Calculated properties

Task: estimate the DFT (LDA) result for a 2D sheet of lead manganese bromide PbMnBr4 [#10] (1 monolayer).
Answer: highest spin magnetic moment among all atomic sites 4.342 Bohr magnetons

Q: What does r2SCAN+D3(BJ)-ATM+SOC give for alpha-Zn3P2 [P42/nmc]?
A: The formation energy per atom is -0.3 eV atom⁻¹.
When Zn3P2 (P42/nmc) is measured, the formation enthalpy is -160 kJ/mol (298 K, thermochemical tables).

Task: estimate the v2-sregTM result for the (110) surface of Ti-Co-Sn compound TiCo2Sn [#123] (8.7-Å-thick slab) (remark: doubtful).
Answer: highest spin magnetic moment among all atomic sites 0.920 Bohr magnetons

Task: estimate the PBEsol+DMFT result for the (010) surface of Cr-Fe-Rh compound CrFe2Rh3 [#65] (11.2-Å-thick slab).
Answer: highest long-lived on-site d-electron moment in the paramagnetic (PM) phase 2.907 Bohr magnetons and largest instantaneous d-shell magnetic moment 3.360 Bohr magnetons

Q: What does MACE-MPA-0 (machine-learned potential) give for the (010) surface of nickel silver selenide NiAgSe3 [#12] (17.3-Å-thick slab)?
A: The specific surface energy is 0.5 J/m².

Q: What does DFT (PBEsol) give for a neutral vacancy on the calcium sublattice (V(Ca)) (11-fold site) in Ca-Ni-Bi compound Ca4Ni3Bi8 [#115] (30 atoms per supercell, pure elements as reference)?
A: The E_form is 2.5 eV.

Q: What does DFT (r2SCAN) give for arsenic at the oxygen position (As(O)) in delafossite AgAlO2 [#166] (1 of 14 replaced)?
A: The energy of substitution is 7.5 eV.

Q: What does DFT (r2SCAN) give for the (10-10) surface of Yb-Cu-Bi compound YbCuBi [#186] (7.9-Å-thick slab)?
A: The work function is 4.0 eV.

Task: estimate the rev-vdW-DF2 result for PbSn2S2Se [Cmc21] (remark: doubtful).
Answer: harmonic mean of the directional hole effective masses 0.509 mₑ

Q: What does DFT (PBEsol) give for the (11-20) Pb2CdSe2Te surface [#164] (8.6-Å-thick slab)?
A: The specific surface energy is 0.3 J/m².

Q: What does hybrid DFT (HSE06) give for the (110) surface of LaIr2Al3 [Cmcm] (12.3 Å film)?
A: The work function is 3.2 eV.

Q: What does DFT (PBEsol) give for molybdenum at the aluminum position (Mo(Al)) in ScAlO3 perovskite (1 of 8 replaced) (remark: doubtful: two programs disagree under PBEsol)?
A: The highest spin magnetic moment among all atomic sites is 1.587 Bohr magnetons.